Computed values

Formula  Symmetry  Case  measured  Method  Remark  Result
LaC2  Fm-3m  -  LaC2 (I4/mmm): volume = 16.95 Å³/atom (diffraction)  rSCAN  -  volume 17.8 Å³ per atom
HfSn3SSe7  Cm  -  -  HISS  -  calculated band gap 0.73 eV
ordered CeCoSn0.5Ge0.5H  P4mm  -  -  SCAN+rVV10  -  density of states within about 0.2 eV of the Fermi level 0.949 states/eV per atom
LaSc3Se6  Imm2  -  -  GGA-PBEsol  -  formation energy -1.65 eV per atom
FeCl2F6  R-3  under 6 GPa pressure  -  PBEsol+SOC  -  net magnetic moment 0.22 μB per atom
Ni2U  Cmcm  -  Ni2U (P63/mmc): volume = 14.69 Å³/atom (diffraction)  HSE06  -  volume 14.9 Å³ per atom
Au3Cr5  P4/mmm  -  -  r²SCAN  doubtful: it relaxed to a cell whose proportions differ from the given one's by over 8%; without LO-TO splitting  highest zone-center phonon frequency 204 cm⁻¹
Mg6FeGe2  P-62m  -4.5% (11-20) biaxial strain  -  HSE03  -  density of states within about 0.2 eV of the Fermi level 0.280 states/eV per atom; spin polarisation near the Fermi level -18.30 %; largest spin moment on one atom 3.043 μB
SnCuZr6  Pm-3  [111] axis strained uniaxially by +1%  -  SevenNet-l3i5 (machine-learned potential)  -  volume 21.1 Å³ per atom
Al3Pd2Y  P6/mmm  -  -  GGA-PBEsol  -  elastic constant C33 257.7 GPa; elastic constant C44 71.79 GPa; Poisson's ratio (Hill average) 0.262; longitudinal speed of sound in a polycrystal 5.939 km/s; transverse speed of sound in a polycrystal 3.374 km/s; elastic Debye temperature 432.7 K
CoRuMoNb  F-43m  +2.4% strain along the [111] axis, no transverse cell relaxation  -  AM05  -  density of states within about 0.2 eV of the Fermi level 1.629 states/eV per atom; mean Fermi velocity 1.772 10⁵ m/s; spin polarisation near the Fermi level -28.24 %; largest spin moment on one atom 0.637 μB
HgCu2SiSeS2Te  Cm  -  -  r²SCAN  -  bulk modulus 64 GPa
thiourea (CH4N2S)  Pnma  under 3 GPa pressure  -  DD-RSH-CAM  -  calculated band gap 5.67 eV
Rh2RuHf3  P4/mmm  -  -  optB86b-vdW  -  volume 17.0 Å³ per atom
Ga8N3As4Sb  P3m1  -  -  GGA-PBEsol  -  volume 18.9 Å³ per atom
CoNiAg2  P-6m2  -  -  SOGGA  -  formation energy 0.38 eV per atom
ordered PbS0.5Se0.5  P4/mmm  -  PbS0.5Se0.5 (alloy, Fm-3m): band gap = 0.33 eV (300 K)  GGA-PBEsol  doubtful: the gap is so narrow that the bands may be crossed or inverted  calculated smallest direct gap 0.070 eV
MnZrGe  I4/mmm  -  -  BEEF-vdW  doubtful: it includes the strain energy of another functional's geometry  formation energy -0.52 eV per atom
SnSr2O4  P4_2/ncm  -  -  GGA-PBEsol  -  onset of strong absorption (10 per μm) 4.045 eV; reflectance at 589 nm 12.57 %; refractive index at 589 nm 2.098; extinction coefficient at 589 nm 0.000; refractive index at 193 nm 2.291; extinction coefficient at 193 nm 0.936
H5NCl2  Imm2  -  -  LDA  doubtful: it includes the strain energy of another functional's geometry  formation energy -0.80 eV per atom
Ru3Ta  Pm-3m  in the VRu3 lattice  -  r²SCAN  -  mean distance to the nearest neighbour 2.669 Å; mean distance from the Ta site to its 12 nearest neighbours 2.669 Å
Ga6As3P2Sb  Cm  [001] axis strained uniaxially by +3%  -  LC-ωPBE  -  onset of strong absorption (10 per μm) 5.629 eV; reflectance at 589 nm 20.40 %; refractive index at 193 nm 4.204; extinction coefficient at 193 nm 1.120
chalcopyrite CuBSe2  -  -  -  r²SCAN  -  hole mass (harmonic mean over directions) 0.392 m_e
NbNi2  I4/mmm  -  -  LDA  -  density of states within about 0.2 eV of the Fermi level 0.597 states/eV per atom; mean Fermi velocity 3.411 10⁵ m/s
Al8Ni2Rh3AgIr2  Amm2  -  -  r²SCAN  -  formation energy -0.84 eV per atom
PdFeSb  P4/nmm  -  -  GGA-PBEsol  without LO-TO splitting  highest zone-center phonon frequency 242 cm⁻¹
Sn2WS6  C2/m  +2% strain along the [010] axis, no transverse cell relaxation  -  rev-vdW-DF2  -  density of states within about 0.2 eV of the Fermi level 0.481 states/eV per atom; energy relative to the unstrained cell 2.408 meV/atom; uniaxial stress, positive in tension 1.968 GPa
C6H8Cl6Cu2N4  P-1  ε_biax = -2.4% in the (001) plane, all other strains zero  -  rVV10  not the ground state  net magnetic moment 0.08 μB per atom
MnNaCs2H6  P-3m1  -  -  GGA-PBEsol  -  shear modulus (Hill average) 7.33 GPa; Young's modulus (Hill average) 18.23 GPa; elastic constant C11 25.57 GPa; elastic constant C12 9.35 GPa; elastic constant C13 -1.12 GPa; elastic constant C33 41.60 GPa
HfSnS2Se2  P2/m  -  -  r2SCAN+D3(BJ)  -  bulk modulus 34 GPa
MnTe  P6_3/mmc  -  ordered moment = 5 μB (NiAs type, for Mn)  LDA  -  density of states within about 0.2 eV of the Fermi level 0.570 states/eV per atom; mean Fermi velocity 2.673 10⁵ m/s; largest spin moment on one atom 3.494 μB
ordered Ga0.625Al0.375Sb  Amm2  -  -  PET-OMAD-S (machine-learned potential)  -  elastic Debye temperature 250.8 K